Simulation summary

[PBEsol] ordered Sn₀.₅Si₀.₅C (P3m1): lattice constant a = 3.323 Å, lattice constant c = 16.41 Å, density = 5.423 g/cm³, mean distance to the nearest neighbour = 1.981 Å, shortest distance from Sn to its first shell of neighbours = 2.093 Å, longest distance from Sn to its first shell of neighbours = 2.199 Å
[PBEsol] corundum-type Ga₂O₃, (0001)-plane biaxial strain: -3%: lattice constant a = 4.855 Å, lattice constant c = 13.78 Å, density = 6.642 g/cm³, mean distance to the nearest neighbour = 1.904 Å, shortest distance from Ga to its first shell of neighbours = 1.904 Å, longest distance from Ga to its first shell of neighbours = 2.052 Å [measured: unstrained Ga2O3 (α (corundum), R-3c): a = 4.982, c = 13.433 Å; unstrained Ga2O3 (α, R-3c): density = 6.44 g/cm³ (X-ray density)]
[PBE+D3(BJ)] ordered MoS₀.₅Se₁.₅ (P3m1): lattice constant a = 3.244 Å, lattice constant c = 12.56 Å, density = 6.685 g/cm³, mean distance to the nearest neighbour = 2.486 Å, shortest distance from Mo to its first shell of neighbours = 2.412 Å, longest distance from Mo to its first shell of neighbours = 2.530 Å
[r2SCAN] PtTl4 (Im-3m): lattice constant a = 6.636 Å, density = 11.51 g/cm³, mean distance to the nearest neighbour = 2.873 Å, shortest distance from Tl to its first shell of neighbours = 2.873 Å, longest distance from Tl to its first shell of neighbours = 2.873 Å
[PBEsol] L10-ordered FePt, (110)-plane biaxial strain: -3% (remark: not the ground state): lattice constant a = 2.708 Å, lattice constant c = 3.541 Å, density = 16.08 g/cm³, mean distance to the nearest neighbour = 2.562 Å, shortest distance from Fe to its first shell of neighbours = 2.562 Å, longest distance from Fe to its first shell of neighbours = 2.708 Å [measured: unstrained FePt (P4/mmm): a = 2.722, c = 3.7 Å; unstrained FePt (tetraferroplatinum, tetragonal, P4/mmm): density = 15.16 g/cm³]
[PBE] Ga₂AgLiSi₂ (P3̄m1), at 1.5 GPa (remark: doubtful): lattice constant a = 4.117 Å, lattice constant c = 7.066 Å, mean distance to the nearest neighbour = 2.563 Å, shortest distance from Ga to its first shell of neighbours = 2.442 Å
[PBEsol] ordered InAl₀.₅Ga₀.₅O₃ (R3), at 6 GPa: lattice constant a = 5.170 Å, lattice constant c = 13.36 Å, density = 6.804 g/cm³, mean distance to the nearest neighbour = 1.940 Å, shortest distance from Al to its first shell of neighbours = 1.875 Å, longest distance from Al to its first shell of neighbours = 1.963 Å
[PBE] AlGaInN₃ (Cm): lattice constant a = 12.24 Å, lattice constant b = 3.288 Å, lattice constant c = 7.806 Å, density = 5.547 g/cm³, mean distance to the nearest neighbour = 1.963 Å, β of the conventional cell = 104.9 °
[PBEsol] SrRuO3 (Cmcm), at 20 GPa: lattice constant a = 3.133 Å, lattice constant b = 9.464 Å, lattice constant c = 7.272 Å, density = 7.292 g/cm³, mean distance to the nearest neighbour = 2.038 Å, shortest distance from O to its first shell of neighbours = 1.891 Å [measured: SrRuO3 (orthorhombic perovskite, Pnma) at ambient pressure: density = 6518 kg/m³]
[PBE] Ga₈Fe₄Sm (I4/mmm): lattice constant a = 8.771 Å, lattice constant c = 5.070 Å
[PBE+U] LiCuFeF4 (P4122): lattice constant a = 6.508 Å, lattice constant c = 8.748 Å
[PBEsol] Sn2CSi5 (Cmm2), -2% uniaxial strain along [100]: lattice constant a = 7.393 Å, lattice constant b = 7.763 Å, lattice constant c = 5.595 Å, density = 4.032 g/cm³, mean distance to the nearest neighbour = 2.189 Å, shortest distance from C to its first shell of neighbours = 1.964 Å
[r2SCAN] AuBO₂ (P3m1): lattice constant a = 2.728 Å, lattice constant c = 6.127 Å, density = 10.09 g/cm³, mean distance to the nearest neighbour = 1.656 Å
[rev-vdW-DF2] AuLiB₂C₂ (P3̄m1): lattice constant a = 2.723 Å, lattice constant c = 9.737 Å, density = 6.628 g/cm³, mean distance to the nearest neighbour = 1.888 Å
[PBE+U] TlV₃O₇ (P2₁/m): lattice constant a = 6.799 Å, lattice constant b = 3.851 Å, lattice constant c = 10.72 Å, β of the conventional cell = 98.90 °
[PBE+U] RhEuSi (Pnma): lattice constant a = 7.430 Å, lattice constant b = 4.479 Å, lattice constant c = 7.014 Å
[PBEsol] Al₃GaIn₂P₆ (Cm), under uniaxial strain of -2% in the [010] direction: lattice constant a = 20.70 Å, lattice constant b = 3.880 Å, lattice constant c = 6.909 Å, density = 3.605 g/cm³, mean distance to the nearest neighbour = 2.381 Å, shortest distance from Ga to its first shell of neighbours = 2.334 Å
[r2SCAN] Co₂Sc₃Ge₃ (Cmcm): lattice constant a = 4.009 Å, lattice constant b = 9.853 Å, lattice constant c = 13.22 Å, density = 5.986 g/cm³, mean distance to the nearest neighbour = 2.509 Å, shortest distance from Ge to its first shell of neighbours = 2.304 Å [measured: a = 4.078, b = 9.93, c = 13.243 Å (diffraction, on the paper's own axes)]
[PBEsol] SnSi₂Ge₃ (P3m1), at 3 GPa: lattice constant a = 3.990 Å, lattice constant c = 9.835 Å, density = 4.811 g/cm³, mean distance to the nearest neighbour = 2.400 Å, shortest distance from Ge to its first shell of neighbours = 2.352 Å, longest distance from Ge to its first shell of neighbours = 2.601 Å
[PBEsol] CdMnSeTe (Cm), -0.75% uniaxial strain along [100]: lattice constant a = 7.342 Å, lattice constant b = 4.362 Å, lattice constant c = 7.522 Å, density = 5.440 g/cm³, mean distance to the nearest neighbour = 2.554 Å, shortest distance from Cd to its first shell of neighbours = 2.638 Å
[PBEsol] AlIn₂Cu₃O₆ (C2/m), (001)-plane biaxial strain: +1%: lattice constant a = 11.67 Å, lattice constant b = 3.168 Å, lattice constant c = 9.281 Å, density = 6.004 g/cm³, mean distance to the nearest neighbour = 1.900 Å, shortest distance from Al to its first shell of neighbours = 1.903 Å
[PBEsol] Zn₃TeO₆ (R3), (0001)-plane biaxial strain: -3.6%: lattice constant a = 5.017 Å, lattice constant c = 14.28 Å, density = 6.719 g/cm³, mean distance to the nearest neighbour = 1.948 Å, shortest distance from Te to its first shell of neighbours = 1.922 Å, longest distance from Te to its first shell of neighbours = 1.953 Å
[PBEsol] ScYN₂ (P4/mmm): lattice constant a = 3.314 Å, lattice constant c = 4.674 Å, density = 5.236 g/cm³, mean distance to the nearest neighbour = 2.337 Å
[LDA] In₄NSb₃ (Amm2): lattice constant a = 4.248 Å, lattice constant b = 8.674 Å, lattice constant c = 12.15 Å, density = 6.219 g/cm³, mean distance to the nearest neighbour = 2.470 Å